Computed values

formula & space group & case & method & remark & theoretical band gap E_g [eV] & expt. \\
\hline
GaSbTe3 & - & 2D sheet & r2SCAN & - & 0.00 & - \\
Mn3RuSn4 & R3, no. 146 & at 4 GPa & PBE & - & 0.00 & - \\
Ir3In & Pm-3m, no. 221 & - & MS2 & - & 0.00 & - \\
KO3Br & R3m & - & GW (G₀W₀@PBE) & - & 6.60 & - \\
LaTaO4 & P-4m2, no. 115 & - & HSE06@PBE & - & 3.88 & - \\
Y2Sc2GaN5 & I4/mmm & - & PBEsol & - & 0.17 & - \\
B2NP & P-6m2, no. 187 & at 4.5 GPa & GFN1-xTB (tight binding) & doubtful: it relaxed to a cell whose proportions differ from the given one's by over 8% & 0.53 & - \\
Y6AlGaN8 & C2/m & - & LDA & - & 0.47 & - \\
OsSe2 & Pa-3, no. 205 & -1.2% equibiaxial strain in (001) & r2SCAN & - & 0.00 & - \\
Ga4N3P & Imm2 & - & LDA & - & 0.24 & - \\
InGaO3 & R3c & +1.5% uniaxial strain along [0001] & PBEsol & - & 1.66 & unstrained InGaO3 (β-Ga2O3 type, C2/m): band gap 3.3 eV (approximate) \\
zinc-blende AlP & F-43m & +0.75% shear strain between [110] and [001] & PW91 & - & 1.60 & unstrained AlP (F-43m): band gap 2.5 eV (4 K, excitonic edge of the indirect gap) \\
Cs5LiTe3 & P-62m & at 2 GPa & HSE06@PBE & - & 2.03 & - \\
ordered MgGe0.5Si0.5N2 & I-4, no. 82 & - & GW (G₀W₀@PBE) & - & 4.83 & - \\
SiC3 & R3m, no. 160 & +0.75% equibiaxial strain in (0001) & PBE0@PBE & - & 3.12 & - \\
high quartz (SiO2) & - & -2.4% equibiaxial strain in (0001) & PBEsol & - & 5.60 & unstrained SiO2 (hexagonal, P3121): band gap 8.9 eV (direct) \\
anti-Ruddlesden-Popper Sr4Sb2O & I4/mmm, no. 139 & - & PBEsol & - & 0.86 & - \\
1T-SnS2 & - & - & HSE06 & - & 2.08 & band gap 2.1 eV (berndtite) \\
NaNbO3 & Amm2, no. 38 & - & PBE & - & 1.97 & NaNbO3 (Pbcm): band gap 3.78 eV (295 K, spectroscopic ellipsometry) \\
ordered Sn0.25Ge0.25Si0.5O2 & Immm, no. 71 & -1% axial strain in the [100] direction & PBE0@PBE & - & 5.34 & - \\
GeY2S4 & I-4m2, no. 119 & - & HSE06@PBE & - & 1.89 & - \\
ordered W0.5Mo0.5Se0.5Te1.5 & P3m1, no. 156 & at 1 GPa & r2SCAN+rVV10 & - & 0.67 & - \\
α-V2O5 & Pmmn, no. 59 & at 1 GPa & LDA & doubtful: it relaxed to a cell whose proportions differ from the given one's by over 8% & 1.18 & V2O5 (orthorhombic, Pmmn) at ambient pressure: optical gap 2.2 eV (single crystal, optical absorption edge) \\
ordered Hf0.75Zr0.25Se1.25Te0.75 & Pm, no. 6 & biaxially strained by -4.5% in the (001) plane, cell otherwise fixed & HSE06 & - & 0.00 & - \\
cinnabar (HgS) & P3221, no. 154 & - & GLLB-SC & - & 2.76 & band gap 2.07 eV (red) \\
ordered W0.5Mo0.5Te2 & P-6m2, no. 187 & at 2 GPa & HSE06@PBE & - & 0.96 & - \\
Ga2GeSiO7 & Cm & on the lattice of In2GeSiO7 & PBE & - & 1.30 & - \\
TaVSe5 & I4mm, no. 107 & at 8 GPa & HSE06 & - & 0.00 & - \\
BaRu2P2 & I4/mmm, no. 139 & - & LDA & - & 0.00 & - \\
ordered W0.75Mo0.25Se2 & Pmm2, no. 25 & -2% equibiaxial strain in (010) & GFN1-xTB (tight binding) & - & 1.20 & - \\
TiSn3S7Se & P3m1, no. 156 & - & HSE06 & - & 0.93 & - \\
BiI3 & - & 2D sheet & HSE06 & - & 3.28 & - \\